Formula; Space group; Method; Remark; B0 [GPa]; measured
La2FeGe4; Amm2; MACE-MPA-0 (machine-learned potential); -; 68; -
orthorhombic Ag2AlF5; Immm; PET-MAD-S 1.6 (machine-learned potential); -; 74; -
orthorhombic Co6Al5Ge; Cmmm; DFT-PBEsol; -; 194; -
FeCoPd4Ni10; C2/m; SevenNet-0 (machine-learned potential); -; 186; -
trigonal AlB2As2Sb; P3m1; DFT (r2SCAN); -; 96; -
tetragonal Ti4RuPd; P4/mmm; DFT-PBEsol; -; 167; -
orthorhombic magnesium azide; Fddd; DFT (r2SCAN); doubtful: the result may have an error that comes from the set-up or the analysis; 15; -
rhombohedral La2GaTe; R-3m; MACE-MPA-0 (machine-learned potential); -; 44; -
tetragonal Ti3Co5Al2; P4/mmm; DFT (r2SCAN); doubtful; 172; -
ZrGeO4; I41/amd; DFT (r2SCAN); -; 212; ZrGeO4 (I41/a): bulk modulus = 238 GPa (high-pressure angle-dispersive powder X-ray diffraction)
cubic ordered ScTe0.25Se0.75; Pm-3m; PET-OMat-S (machine-learned potential); -; 74; -
hexagonal RuSn5Pb3; P-62m; MACE-MPA-0 (machine-learned potential); -; 55; -